Simulation summary

[HSE06] NiWO₄(010) surface (No. 13), 11.2 Å film (remark: not the ground state): calculated energy gap = 3.58 eV; vs measured: bulk NiWO4 (monoclinic wolframite, P2/c): band gap = 3.0 eV (powder, 300 K, optical absorption)
[HSE06] Ru3Rh (Imm2), (100) surface, 8.1 Å film: near-Fermi-level density of states (DOS, window half-width ≈ 0.2 eV) = 0.948 states/eV per atom
[r2SCAN] NdNi2P2 (I4/mmm): average volume per atom = 14.6 Å³ per atom
[r2SCAN] Ti2NbC (C2/m), (010) surface, 10.6 Å film: vacuum work function = 3.25 eV